When unstrained Ni3Sn (P63/mmc) is measured, the volume is 12.89 Å³/atom (diffraction). According to PET-OMAD-S (machine-learned potential), hexagonal Ni3Sn ((0001) in-plane biaxial strain of +0.8%) has a volume of 12.5 Å³/atom.

At the DFT (PBEsol) level, NaLi2Sb [Fm-3m, cubic] (remark: doubtful) shows a lowest optical phonon at the zone centre (negative if imaginary) of 143.3 cm⁻¹.

According to DFT (PBEsol), WAlS4 [Cmmm, orthorhombic] has a density of states within about 0.4 eV of the Fermi level of 0.526 states/eV per atom.

According to PET-OMat-S (machine-learned potential), BaSrZn4 [Immm] has a volume of 27.5 Å³/atom.